{"compound": "WNi2Al", "space_group": "Fm-3m", "method": "DFT (PBEsol)", "average volume per atom [A^3/atom]": 12.5}
{"compound": "trigonal Co₅Ru", "space_group": "P3̄m1, trigonal", "method": "DFT-LDA", "mean density of states in a window of roughly ±0.4 eV centred on EF [states/eV per atom]": 1.143, "DOS spin polarization near EF [%]": -31.14, "largest atomic spin magnetic moment [μB]": 1.582}
{"compound": "ZnTiCO", "space_group": "R3m", "method": "DFT (PBE)", "remark": "doubtful: the gap is so narrow that the bands may be crossed or inverted", "theoretical Eg (direct) [eV]": 1.071}
{"compound": "Li3PS4", "space_group": "I-42m", "system": "-2% uniaxial strain along [110]", "method": "PET-OMat-S (machine-learned potential)", "remark": "without LO-TO splitting", "highest phonon wavenumber at q = 0 (without LO–TO splitting) [cm-1]": 522}
{"compound": "cubic ZnAg₃", "space_group": "Pm3̄m, cubic", "system": "on the lattice of Hg3Zn", "method": "PBE+SOC", "remark": "doubtful", "⟨vF⟩ [10⁵ m/s]": 10.40}
{"compound": "orthorhombic Cr₂Mo₅", "space_group": "Fmmm, orthorhombic", "system": "+2% biaxial strain in the (001) plane", "method": "DFT (PBEsol)", "longest Cr–neighbour distance in the first coordination sphere [angstrom]": 3.134, "lattice strain Δd/d0 of the (001) planes [%]": -1.978}
{"compound": "NbMoS4", "space_group": "P-6m2", "system": "-1% uniaxial strain along [11-20]", "method": "GFN1-xTB (tight binding)", "mean density of states in a window of roughly ±0.2 eV centred on EF [states/eV per atom]": 0.735, "strain energy per atom [meV/atom]": 0.552, "uniaxial stress σ (positive in tension) [GPa]": -1.202}
{"compound": "Li2MgIn", "space_group": "Fm-3m", "method": "DFT (PBE)", "average volume per atom [A^3/atom]": 18.9}
{"compound": "Sb2V2P3Cl3", "space_group": "Pmm2", "method": "DFT (PBEsol)", "net spin moment [Bohr magnetons per atom]": 0.39}
{"compound": "rhombohedral Ga₂InAlO₆", "space_group": "R3, rhombohedral", "system": "on the lattice of ScInGa2O6", "method": "HSE06 hybrid DFT", "theoretical Eg (direct) [eV]": 3.869}
{"compound": "rhombohedral GeSe", "method": "mBJ", "electron effective mass m* [m_0]": 0.31}
{"compound": "cubic Ga₂PtLi", "space_group": "Fm3̄m, cubic", "method": "DFT (PBEsol)", "ΔHf [eV/atom]": -0.64}
{"compound": "orthorhombic VTaTi₂ZrN₅", "space_group": "Imm2, orthorhombic", "system": "-3% uniaxial strain along [001]", "method": "SevenNet-0 (machine-learned potential)", "average volume per atom [A^3/atom]": 10.2}
{"compound": "wurtzite CuCl", "space_group": "P63mc", "method": "DFT (PBEsol)", "minimum optical phonon frequency ω_min at the Γ point (imaginary modes negative) [cm-1]": 36.63}
{"compound": "rhombohedral Al₄In₃P₃As₄", "space_group": "R3m, rhombohedral", "system": "-0.8% biaxial strain in the (0001) plane", "method": "PET-OMAD-S+D3(BJ) (machine-learned potential)", "average volume per atom [A^3/atom]": 23.0}
{"compound": "Mg3Hg3S5Se", "space_group": "P3m1", "method": "DFT (PBEsol)", "average volume per atom [A^3/atom]": 24.5}
{"compound": "monoclinic WK₂O₄", "space_group": "C2/m, monoclinic", "system": "at 12 GPa", "method": "r2SCANh", "theoretical energy band gap [eV]": 6.25}
{"compound": "orthorhombic Nb₃TaN₄", "space_group": "Cmmm, orthorhombic", "method": "DFT (PBE)", "ΔHf [eV/atom]": -0.97}
{"compound": "tetragonal Pd₂LaSb₂", "space_group": "P4/nmm, tetragonal", "method": "DFT (PBEsol)", "mean density of states in a window of roughly ±0.2 eV centred on EF [states/eV per atom]": 0.368}
{"compound": "hexagonal MoWN₂", "space_group": "P6₃/mmc, hexagonal", "system": "-0.75% biaxial strain in the (0001) plane", "method": "DFT (PBEsol)", "theoretical energy band gap [eV]": 0.00}
{"compound": "GeSi3O8", "space_group": "Pmmm", "system": "+0.75% shear strain between [001] and [100]", "method": "DFT (PBEsol)", "minimum optical phonon frequency ω_min at the Γ point (imaginary modes negative) [cm-1]": 192.6}
{"compound": "orthorhombic AlGa₄As₅", "space_group": "Imm2, orthorhombic", "system": "-2.25% uniaxial strain along [100], other dimensions held", "method": "PBE+D3", "electron effective mass m* [m_0]": 0.05}
{"compound": "TiSiC2", "space_group": "P-4m2", "method": "DFT (PBE)", "single-crystal elastic constant C13 [GPa]": 130.2, "single-crystal elastic constant C33 [GPa]": 299.8, "single-crystal elastic constant C44 [GPa]": 57.26, "Poisson's ratio from the Hill-averaged bulk and shear moduli": 0.342, "polycrystalline P-wave velocity [km/s]": 8.772, "shear sound speed (polycrystalline) [km/s]": 4.294}
{"compound": "monoclinic NbVSe₄", "space_group": "P2₁/c, monoclinic", "method": "r2SCAN+D3(BJ)-ATM", "remark": "doubtful: it includes the strain energy of another functional's geometry", "ΔHf [eV/atom]": -0.81}
{"compound": "monoclinic Ag₆STeCl₂", "space_group": "C2, monoclinic", "method": "revPBE", "theoretical energy band gap [eV]": 0.58}
{"compound": "rhombohedral LuLiO₂", "space_group": "R3̄m, rhombohedral", "method": "DFT (PBE)", "minimum optical phonon frequency ω_min at the Γ point (imaginary modes negative) [cm-1]": 72.26}
{"compound": "monoclinic Zn₃CdS₃Se", "space_group": "Pm, monoclinic", "method": "DFT (PBEsol)", "distance from zinc to the closest atom in its first coordination shell [angstrom]": 2.303, "longest Zn–neighbour distance in the first coordination sphere [angstrom]": 2.455}
{"compound": "monoclinic SnGe₂Si₃N₈", "space_group": "Pm, monoclinic", "system": "+3.6% biaxial strain in the (001) plane", "method": "DFT (PBEsol)", "electron effective mass m* [m_0]": 0.32}
{"compound": "tetragonal SnHfCd₂O₆", "space_group": "I4/m, tetragonal", "method": "mBJ", "theoretical energy band gap [eV]": 3.09}
{"compound": "3C-GaP", "measured": "volume 20.24 Å³/atom (diffraction)", "method": "DFT-LDA", "average volume per atom [A^3/atom]": 19.7}
{"compound": "CdCl2-type NiCl₂", "system": "-2% biaxial strain in the (0001) plane", "method": "DFT-LDA", "remark": "without LO-TO splitting", "highest phonon wavenumber at q = 0 (without LO–TO splitting) [cm-1]": 283}
{"compound": "monoclinic Hg₃S₂Te", "space_group": "C2, monoclinic", "system": "P1 order with 27% unlike pairs", "method": "PBE+D3(BJ)", "theoretical energy band gap [eV]": 0.66}